Q: What does r2SCAN+rVV10 give for GeNiTi half-Heusler(100) (no spin)?
A: The surface energy is 2.6 J/m2.

Task: estimate the r2SCAN meta-GGA result for ordered Nb3In0.5Al0.5 [Pm-3, No. 200].
Answer: bulk modulus 163 GPa

Task: estimate the r2SCAN meta-GGA result for TaNb6Cd7 [Amm2].
Answer: volume 20 Å³/atom

Q: What does r2SCAN meta-GGA give for brenkite (CCa2F2O3)?
A: The harmonic heat capacity per volume at 298 K by r2SCAN is 2.58 MJ/(m³·K).

Q: What does HSE06+D3 give for AgCuH4Na2 [Pmn2_1, No. 31]?
A: The theoretical least direct gap is 1.48 eV, the density is 4.07 g/cm³ and the energy above competing phases is 90 meV/atom.

Q: What does r2SCAN meta-GGA give for In2N3Y [Cmc2_1, No. 36]?
A: The bulk modulus is 130 GPa.

Q: What does r2SCAN+rVV10 give for CdCs2O4Si [Pca2_1, No. 29]?
A: The volume is 18 Å³/atom.

In the lab, CuGaO2 (R-3m) shows a volume of 11.32 Å³/atom (diffraction).
Task: estimate the r2SCAN+U result for 2H delafossite copper(I) gallium oxide.
Answer: volume 11 Å³/atom

Task: estimate the r2SCAN meta-GGA result for ClInS [Pbca, No. 61].
Answer: strongest infrared line 281 cm⁻¹, strength of the strongest infrared line 209 km/mol per formula unit, strength per volume of all the infrared lines 7.19 km/mol per Å³, share of the strongest infrared line in the strength of all 34 % and highest vibration at Γ, without the longitudinal shift 364 cm⁻¹

Task: estimate the r2SCAN meta-GGA result for HfZr3O6S2 [Pcca].
Answer: density 6.81 g/cm³, energy above competing phases 41 meV/atom and cohesive energy 7.11 eV/atom

Q: What does G0W0 from r2SCAN give for SnTe4 [R-3m, No. 166] (start: r²SCAN)?
A: The lifetime of electrons at 2 eV by G0W0 is 4.4 fs, the inelastic mean free path of electrons at 2 eV by G0W0 is 3.0 nm, the lifetime of holes at 2 eV by G0W0 is 6.9 fs, the inelastic mean free path of holes at 2 eV by G0W0 is 6.4 nm and the inelastic mean free path of electrons at 5 eV by G0W0 is 2.3 nm.

Q: What does G0W0 from r2SCAN, before the exciton give for GaLaN2 [P3_121, No. 152]?
A: The theoretical band gap by G0W0, before the exciton is 3.86 eV.

Q: What does Ziman's formula (on r2SCAN's electron-phonon coupling, with PBEsol's spin-orbit correction) give for AlIr3Zn2 [P-3m1, No. 164] (spin-orbit: if heavy)?
A: The rise of the phonon-limited resistivity with temperature at 300 K in r2SCAN, with any correction for spin-orbit coupling is 0.355 % per K.

Q: What does r2SCAN+rVV10 give for GaO24P8Rb7 [P1, No. 1]?
A: The volume is 16 Å³/atom.

Q: What does r2SCAN+U give for Al2WO6 [P42/mnm]?
A: The electronic permittivity is 4.39, the lowest optical vibration at Γ is 92 cm⁻¹, the highest vibration at Γ, with the longitudinal shift is 906 cm⁻¹, the lowest polar vibration is 92 cm⁻¹ and the static birefringence is 0.12.

Q: What does r2SCAN+rVV10 give for the (10-10) surface of K2Cu3Se3 [P63/mcm]?
A: The work function is 3.8 eV.

Task: estimate the r2SCAN+rVV10 result for Mg3S4V [I4/mmm, No. 139] (temperature: 300).
Answer: share of the heat-carrying phonons' scattering that is by four-phonon collisions at 300 K by the Boltzmann equation in r2SCAN 12.8 % and free path beyond which half of the heat is carried at 300 K by the Boltzmann equation in r2SCAN 82.0 nm

Task: estimate the r2SCAN with the gap of HSE06, with independent particles result for KBaPb2Hf2TiTaS12 [P-1].
Answer: film's extinction coefficient k at 248 nm 1.54 and film's refractive index n at 248 nm 2.75

Q: What does r2SCAN+rVV10 give for LiTe3 [Im-3m, No. 229]?
A: The net moment is 0.0 μB/atom.

Measurements on O5Sr2W (Pna21) find a band gap of 4.0 eV (powder, UV-vis diffuse reflectance).
Q: What does r2SCANh give for O5Sr2W [Pnma, No. 62]?
A: The theoretical least direct gap is 4.21 eV, the theoretical band gap with spin-orbit coupling is 4.16 eV, the density is 6.70 g/cm³ and the energy above competing phases is 13 meV/atom.

Q: What does r2SCAN meta-GGA give for indium tellurate [P4_2/mnm, No. 136]?
A: The density is 6.77 g/cm³, the energy above competing phases is 24 meV/atom and the cohesive energy is 4.24 eV/atom.

Task: estimate the r2SCAN+rVV10 result for Co2SnTeTi2 [I-42d, No. 122] (temperature: 300).
Answer: lattice thermal conductivity along c at 300 K by the Boltzmann equation in r2SCAN 18.62 W/(m K)

Task: estimate the r2SCAN meta-GGA result for the (20-1) surface of Ga3O4 [C2/m].
Answer: ionization energy 7.9 eV

When GaN (P63mc) is measured, the band gap is 3.5 eV (bulk).
Task: estimate the HSE06 hybrid DFT result for gallium mononitride [I432, No. 211].
Answer: theoretical band gap 2.6 eV

Task: estimate the r2SCAN, of the electrons alone, at long wavelengths result for BeGeMgN4Si [Pc, No. 7].
Answer: birefringence 0.020 and refractive index 2.123

Q: What does Boltzmann equation in PET-MAD, on a structure that the potential relaxed and DFT didn't give for CaSi8C8 [P-3m1] (temperature: 300)?
A: The mean lattice thermal conductivity at 300 K by the Boltzmann equation in a learned potential is 103.85 W/(m K), the lattice thermal conductivity in its best direction at 300 K by the Boltzmann equation in a learned potential is 130.44 W/(m K), the lattice thermal conductivity in its worst direction at 300 K by the Boltzmann equation in a learned potential is 50.67 W/(m K), the ratio of the best direction's lattice thermal conductivity to the worst's at 300 K by the Boltzmann equation in a learned potential is 2.57, the mean lattice thermal conductivity with one isotope of each element at 300 K by the Boltzmann equation in a learned potential is 114.91 W/(m K) and the mean width of the phonons, as a share of their frequency, at 300 K by the Boltzmann equation in a learned potential is 0.26 %.

Task: estimate the r2SCAN+rVV10 result for LuMn2PbTe8 [P4mm, No. 99].
Answer: energy of formation -0.5 eV/atom

Task: estimate the r2SCAN meta-GGA result for N5TaY4 [I4, No. 79].
Answer: volume 14 Å³/atom

Task: estimate the DFT (PBEsol) result for BaTa2Nb5O9 [P4/mmm].
Answer: energy of formation -2.4 eV/atom

Task: estimate the r2SCAN+rVV10 result for ordered RbIn0.5Ga0.5Te2 [I-42m, No. 121].
Answer: volume 35 Å³/atom

Q: What does r2SCAN+U give for BiErO12V2W2 [P2_1, No. 4] (temperature: 300)?
A: The share of the heat-carrying phonons' scattering that is by four-phonon collisions at 300 K by the Boltzmann equation in r2SCAN+U is 5.3 % and the free path beyond which half of the heat is carried at 300 K by the Boltzmann equation in r2SCAN+U is 39.9 nm.

Task: estimate the r2SCAN meta-GGA result for Be3P4SeSn2 [F222, No. 22].
Answer: density 3.99 g/cm³, energy above competing phases 18 meV/atom and cohesive energy 3.81 eV/atom